First-principles data

At the GGA-PBEsol level, trigonal ordered In0.5Ga0.5Sb (P3m1, trigonal) ((0001)-plane biaxial strain: +2%) shows a strain normal to the (0001) plane of -1.049 %. At the PET-OMat-S (machine-learned potential) level, monoclinic GeSi2N4 (Pm, monoclinic) (under 15 GPa pressure) shows a volume of 10.6 Å³/atom. At the r²SCAN level, Zr2TiGeO8 (Cm) (-2.4% biaxial strain in the (010) plane) (remark: doubtful) shows a hole mass (harmonic mean over directions) of 3.138 m_e and an energy relative to the unstrained cell of 17.48 meV/atom. According to GGA-PBEsol, cubic AlAgK2Cl6 (Fm-3m, cubic) ((001)-plane biaxial strain: +1.6%) has a computed smallest direct gap of 1.986 eV. When PbTiO3 (tetragonal perovskite, P4mm) is measured, the Poisson's ratio is 0.2. When PbTiO3 (P4mm) is measured, the Debye temperature is 337 K (polycrystal, calorimetric, specific heat). At the PBEsol+U level, cubic PbTiO3 (Pm-3m) shows a Poisson's ratio (Hill average) of 0.274, a longitudinal speed of sound in a polycrystal of 6.233 km/s, a transverse speed of sound in a polycrystal of 3.479 km/s and an elastic Debye temperature of 499.6 K. According to revPBE, orthorhombic CuInO (Cmme, orthorhombic) (under 15 GPa pressure) has a density of states within about 0.2 eV of the Fermi level of 0.239 states/eV per atom. At the rev-vdW-DF2 level, monoclinic CdPbTe2 (Cm, monoclinic) shows a volume of 32.2 Å³/atom. According to GGA-PBEsol, a 2D sheet of PtSe2 has a lattice constant a of 3.699 Å, a mean distance to the nearest neighbour of 2.500 Å, a height between the outermost atoms of 2.599 Å, a shortest distance from Pt to its first shell of neighbours of 2.500 Å and a longest distance from Pt to its first shell of neighbours of 2.500 Å. According to Stillinger-Weber (force field), rhombohedral ordered Cd0.2Zn0.8S (R3m, rhombohedral) has a volume of 20.7 Å³/atom. According to PBE+D3(BJ), hexagonal ordered In0.5Ga0.5Se (P-6m2, hexagonal) has a volume of 26.7 Å³/atom. At the r²SCAN level, hexagonal FeMn3SiO7 (P63, hexagonal) shows a largest spin moment on one atom of 4.360 μB. Measurements on GaAs (F-43m) find a volume of 22.59 Å³/atom (diffraction). According to SCAN, GaAs has a volume of 22.8 Å³/atom. At the PBE+SOC level, a 2D sheet of GaNaTe2 (remark: doubtful) shows a density of states within about 0.2 eV of the Fermi level of 0.315 states/eV per atom. At the r²SCAN level, Zn2SbBr (R-3m) (on the lattice of Zn2AsBr) shows a mean distance to the nearest neighbour of 2.694 Å and a mean distance from the Sb site to its 6 nearest neighbours of 2.648 Å. According to r²SCAN, monoclinic Zr3LaSi4 (Pm, monoclinic) has a lattice constant a of 5.512 Å, a lattice constant b of 3.817 Å, a lattice constant c of 7.460 Å, a density of 5.556 g/cm³, a mean distance to the nearest neighbour of 2.636 Å and a β of the conventional cell of 91.75 °. According to HSE, InGaAl2S5O (P1) has a computed band gap of 2.50 eV. According to DFT-LDA, VFe3N (P4/mmm) has a density of states within about 0.2 eV of the Fermi level of 1.006 states/eV per atom, a spin polarisation near the Fermi level of 12.55 % and a largest spin moment on one atom of 2.194 μB. According to WC, orthorhombic MnCs2S2 (Ibam, orthorhombic) (uniaxially strained by -1.5% along [001]) has a net magnetic moment of 1.00 μB/atom. In the lab, W0.5Mo0.5SSe (alloy, P63/mmc) shows an optical gap of 1.74 eV (nanostructure, UV-Vis absorbance). According to DFT-LDA, monoclinic ordered W0.5Mo0.5SSe (Cm, monoclinic) has a computed smallest direct gap of 1.427 eV. According to LAK, K2Na2H4SeS3 (Cm) (+2.25% shear strain between [100] and [010]) has a mean electron effective mass of 0.38 m_e. According to GGA-PBE, orthorhombic PbMn5Er12 (Immm, orthorhombic) has a lattice constant a of 9.385 Å, a lattice constant b of 9.539 Å and a lattice constant c of 9.847 Å. At the SevenNet-0 (machine-learned potential) level, Sc2Os2O7 (Fd-3m) shows a lowest optical phonon at the zone centre (negative if imaginary) of 84.10 cm⁻¹. Measurements on InAs (F-43m) find a Knoop hardness of 330 kgf/mm² (298 K), a longitudinal speed of sound of 4.28 km/s, a transverse speed of sound of 2.35 km/s and a Debye temperature of 249 K (bulk value). At the PET-OMat-S (machine-learned potential) level, zinc-blende InAs (F-43m) shows a Vickers hardness (empirical estimate) of 3.946 GPa, a longitudinal speed of sound in a polycrystal of 3.974 km/s, a transverse speed of sound in a polycrystal of 2.219 km/s and an elastic Debye temperature of 237.5 K. According to DFT-LDA, trigonal ordered ZnS0.75Se0.25 (P3m1, trigonal) (+2% uniaxial deformation along [0001], cell otherwise fixed) has a mean distance to the nearest neighbour of 2.324 Å, a shortest distance from Se to its first shell of neighbours of 2.381 Å and a longest distance from Se to its first shell of neighbours of 2.439 Å. At the GGA-PBEsol level, Ge4As2BrI (Cm) shows a volume of 23.8 Å³/atom. At the PBEsol+SOC level, Mo3Ag (Pm-3n) shows a density of states within about 0.2 eV of the Fermi level of 0.753 states/eV per atom. At the GGA-PBEsol level, cubic AuOsYLu (F-43m, cubic) shows a computed band gap of 0.00 eV. According to PBE+D3(BJ), α-AlLiO2 (R-3m, rhombohedral) (+2% biaxial strain in (0001), no Poisson relaxation) has a lowest optical phonon at the zone centre (negative if imaginary) of 237.0 cm⁻¹. When GaMnCo2 (Fm-3m) is measured, the ordered moment is 3 μB (L21, for Mn). At the DFT-LDA level, L21 GaMnCo2 shows an elastic constant C12 of 212.7 GPa, an elastic constant C44 of 166.9 GPa, a largest spin moment on one atom of 2.489 μB, a Poisson's ratio (Hill average) of 0.321, a longitudinal speed of sound in a polycrystal of 6.339 km/s and a transverse speed of sound in a polycrystal of 3.257 km/s. At the rev-vdW-DF2 level, trigonal ordered Mo0.5W0.5S0.5Se1.5 (P3m1, trigonal) (+3% uniaxial deformation along [0001], cell otherwise fixed) shows a mean distance to the nearest neighbour of 2.503 Å, a shortest distance from Se to its first shell of neighbours of 2.541 Å and a longest distance from Se to its first shell of neighbours of 2.543 Å. According to GGA-PBE, A15 Nb3Ge (Pm-3n) has a density of states within about 0.2 eV of the Fermi level of 1.374 states/eV per atom. At the GGA-PBE level, monoclinic SnCuAg2 (P21/m, monoclinic) ((001)-plane biaxial strain: -1.2%) shows a volume of 17.8 Å³/atom.